First-principles data

[r2SCAN] BaGa4O7 (space group P63/m): average volume per atom = 12.8 Å^3/atom
[r2SCAN] MgCdZn2Te4 (space group I-42m): average volume per atom = 31.6 Å^3/atom
[r2SCAN] Cd6AuScZrTi7O24 (space group R3): average volume per atom = 11.9 Å^3/atom
[r2SCAN] LaSi (space group Cmcm): average volume per atom = 25.9 Å^3/atom; vs experiment: LaSi (Pnma): volume = 25.16 Å³/atom (diffraction)